Simulation summary

r²SCAN run on ordered In0.5Ga1.5O3 in Cm finished: calculated smallest direct gap = 1.910 eV [experiment: In0.5Ga1.5O3 (alloy, monoclinic beta-Ga2O3 type (dominant), C2/m): band gap 4.55 eV (film)]